BaSrCa2Sn2 in Pmn21
functional: PET-OMAD-S (machine-learned potential)
Voigt–Reuss–Hill shear modulus: 17.66 GPa
Young's modulus (Voigt–Reuss–Hill average): 43.81 GPa
polycrystalline Poisson's ratio ν (Hill average): 0.240
aggregate compressional wave velocity V_P: 3.475 km/s
aggregate shear-wave velocity V_S: 2.032 km/s
Debye temperature from elastic wave velocities: 204.9 K

TiNbSi4 in Amm2
functional: SevenNet-0 (machine-learned potential)
bulk elastic modulus: 145 GPa

AuHgPb₈ in C222, (010) plane strained biaxially by +3%
functional: vdW-DF-cx
electronic density of states at the Fermi level N(E_F): 0.486 states/eV per atom

SrAuSi₃ in I4mm, (001) plane strained biaxially by +2.25%
functional: DFT-PBEsol
average volume per atom: 19 Å^3/atom

InGa₃N₃As in P3m1
functional: MS2
DOS within ~0.2 eV of E_F: 0.116 states/eV per atom

w-AlN, sheared by +2.4% between the [0001] and [11-20] axes
functional: HSE06@PBE
theoretical E_gap: 5.6 eV
experiment: unstrained AlN (P63mc): band gap 6.1 eV

ordered Hf₀.₅Ti₀.₅N in P-6m2, (11-20) plane strained biaxially by -1%
functional: DFT-PBE
remark: doubtful
average Fermi velocity: 4.288 10⁵ m/s

alpha-BeI₂
functional: PBE+D3(BJ)
lattice parameter a: 5.942 Å
unit-cell parameter b: 11.27 Å
unit cell dimension c: 5.977 Å
ρ: 4.361 g cm⁻³
mean nearest-neighbor separation: 2.418 Å
shortest I–X distance (X in the first shell): 2.418 Å
experiment: a = 6.025, b = 11.316, c = 6.035 Å (diffraction, on the paper's own axes), density 4.325 g/cm³ (orthorhombic, 298 K)

tetragonal PtS, biaxially strained by +2% in the (001) plane, cell otherwise fixed
functional: GW (G₀W₀@PBE)
theoretical E_gap: 1.1 eV
experiment: unstrained PtS (P42/mmc): band gap 0.64 eV (thermal gap)

ordered Mg₀.₅Cd₀.₅Se₀.₂₅Te₀.₇₅ in Amm2
functional: DFT-PBE
electron effective mass m*: 0.12 mₑ

Sr₂OCl₂ in Cmmm
functional: DFT (LDA)
theoretical smallest valence-to-conduction band gap at the same k-point: 3.621 eV

ordered In₀.₅Ga₀.₅Te₀.₅Se₀.₅ in Ima2
functional: DFT-PBEsol
average volume per atom: 27 Å^3/atom